Simulation summary

compound & space group & measured & theory & bandgap (r2SCAN, SOC not included) [eV] \\
\hline
cubic Fr$_2$NaSbBr$_6$ & Fm$\bar{3}$m & - & DFT (r2SCAN) & 2.77 \\
rhombohedral FrBe$_2$(BO$_3$)F$_2$ & R32 & - & DFT (r2SCAN) & 6.18 \\
hexagonal Li2O2 & P63/mmc & optical gap 3.0 eV (powder, 295 K, UV/Vis diffuse reflectance) & DFT (r2SCAN) & 2.83 \\
trigonal LiSr$_2$TcH$_6$ & P$\bar{3}$m1 & - & DFT (r2SCAN) & 1.99 \\
monoclinic CuScSnTe$_3$ & P2$_1$/m & - & DFT (r2SCAN) & 0.57 \\
monoclinic ZnSnSbAs & Cc & - & DFT (r2SCAN) & 0.19 \\
CsAsH & C2/m & - & DFT (r2SCAN) & 0.86 \\
MgCo2O4 & Fd-3m & - & DFT (r2SCAN) & 1.77 \\